[r²SCAN] diiron nitride (Fe₂N) (P-1, triclinic): volume = 10.2 Å³/atom [experiment: Fe2N (P-31m): volume 9.75 Å³/atom (diffraction)]
[r²SCAN] Mg₃Ir₂H₆ (P-3m1, trigonal): volume = 9.2 Å³/atom
[r²SCAN] Li4Cd3ZnP4 (I-42m): volume = 17.9 Å³/atom
[r2SCAN+rVV10] MoO₃·2H₂O (P2₁, monoclinic): volume = 9.2 Å³/atom
[r²SCAN] LiAg₂H₃S₃ (Cm, monoclinic): volume = 16.9 Å³/atom
[r²SCAN] Zr₅Ir₃S (P6₃/mcm, hexagonal): volume = 18.4 Å³/atom
[GGA-PBEsol] In(SH)S (Pmn2₁, orthorhombic): volume = 18.1 Å³/atom
[r2SCAN+rVV10] SnNb2O6 (R3m): volume = 14.0 Å³/atom [experiment: SnNb2O6 (C2/c): volume 12.87 Å³/atom (diffraction)]
[GGA-PBEsol] LiSc3Al3Ge2 (P-62m): volume = 17.2 Å³/atom
[r2SCAN+D4] LiBiTe2 (Fdd2): volume = 30.2 Å³/atom
[r²SCAN] cesium hexafluoroplatinate(IV) (Cs₂PtF₆) (P-3m1, trigonal): volume = 18.7 Å³/atom
[r²SCAN] CeNCl (P4/nmm): volume = 18.2 Å³/atom